Calculated properties

| compound | symmetry | system | functional | remark | VBM depth below vacuum [eV] | experiment |
|---|---|---|---|---|---|---|
| BiSb$_{3}$Se$_{3}$Te$_{3}$ | Cm | 2D slab, 2 layers | RPBE+D3 | doubtful | 4.56 | - |
| La2Si3N4O3 | P-421m | (100) surface, 11.7 Å film | WC | - | 4.06 | - |
| Lu$_{2}$YN$_{3}$ | Immm | (010)-oriented surface, 7.2 Å film | PBE | - | 3.14 | - |
| GeP | C2/m | sheet, 1 layer | HSE06@PBE | - | 5.96 | - |
| Sc$_{2}$Te$_{3}$ | R-3m | 2D slab, 2 layers | LDA | - | 5.24 | - |
| alpha-quartz SiO$_{2}$ | - | (0001)-oriented surface, 5.5 Å film | PBEsol | - | 8.29 | SiO2 (amorphous): ionisation energy = 9.4 eV |
| CaCd2P2 | P-3m1 | (11-20) surface, 4.3 Å film | r2SCAN | - | 4.80 | - |
| Ga$_{3}$AlN$_{3}$P | Cm | (010)-oriented surface, 6.7 Å film | r²SCAN+rVV10 | - | 5.57 | - |
| KSbSe$_{2}$ | P2/c | (001)-oriented surface, 6.3 Å film | PBE | - | 4.89 | - |
| RuCoNiCu | I-4m2 | (100)-oriented surface, 3.6 Å film | LDA | - | 5.07 | - |
| InGaAl2Sb4 | Cm | (010) surface, 6.6 Å film | r2SCAN | - | 4.99 | - |
| Cd$_{2}$SeTe | P3m1 | (11-20)-oriented surface, 6.7 Å film | HSE06@PBE | - | 6.08 | - |
| MgZnSSe | P3m1 | (11-20) surface, 8.0 Å film | HSE06@PBE | - | 6.80 | - |
| AlB$_{3}$N$_{4}$ | - | 2D slab | HSE06 | - | 6.32 | - |
| rutile HfO$_{2}$ | - | (100)-oriented surface, 9.7 Å film | PBE | - | 7.71 | - |
| AuGaTe$_{2}$ | P3m1 | (11-20)-oriented surface, 8.8 Å film | LDA | - | 5.24 | - |
| orthorhombic RuTe$_{2}$ | - | (010)-oriented surface, 16.0 Å film | r2SCAN | - | 4.70 | - |
| zinc-blende SiGe | - | (110)-oriented surface, 7.9 Å film, hydrogen-capped | r2SCAN | - | 4.77 | - |
| 2H-MoTe$_{2}$ | - | 2D slab, 1 layer | vdW-DF-cx | - | 5.00 | MoTe2 (P63/mmc): ionisation energy = 4.9 eV ((0001) face, photoemission) |
| Ge | P43212 | (001) surface, 7.2 Å film, hydrogen-capped | HSE06 | - | 5.56 | - |
| GeS2 | P42/nmc | sheet, 2 layers | PBE+D3(BJ) | - | 5.62 | - |
| Sn$_{4}$S$_{5}$Se$_{3}$ | Pm | 2D slab, 1 layer | LDA | doubtful | 6.27 | - |
| MgGe$_{5}$O$_{6}$ | - | 2D slab | r2SCAN | doubtful | 5.69 | - |
| Hf$_{3}$S$_{5}$Se | R3 | 2D slab, 1 layer | r²SCAN+D3(BJ) | - | 6.54 | - |
| ZrSe$_{3}$ | P2$_{1}$/m | 2D slab, 1 layer | r2SCAN | - | 5.54 | - |
| TiO$_{2}$ | P3$_{1}$21 | (10-11)-oriented surface, 3.9 Å film | WC | - | 7.48 | TiO2 (phase not stated): ionisation energy = 7.3 eV |
| Sn$_{2}$Pt$_{2}$S$_{4}$Te$_{3}$Se | - | 2D slab | HSEsol | doubtful: the step to a band edge, which was taken from another method's bands, may not hold here | 4.99 | - |
| rhombohedral BiI$_{3}$ | R-3 | 2D slab, 1 layer | HSE06 | doubtful: the k-points may have missed a band edge, or a crossing of bands | 7.09 | BiI3 (R-3): ionisation energy = 6.3 eV (film, ultraviolet photoelectron spectroscopy) |
| BN | P-6m2 | sheet, 1 layer | optB88-vdW | - | 6.11 | - |
| AlInBAs3(11-20) | P3m1 | t_film = 5.9 Å | WC | - | 4.51 | - |
| ZrO$_{2}$ | P4$_{2}$/nmc | (100)-oriented surface, 3.6 Å film | r2SCAN | - | 6.42 | - |
| Al$_{2}$GaP$_{2}$As | P3m1 | (11-20)-oriented surface, 7.8 Å film | PBEsol | - | 5.48 | - |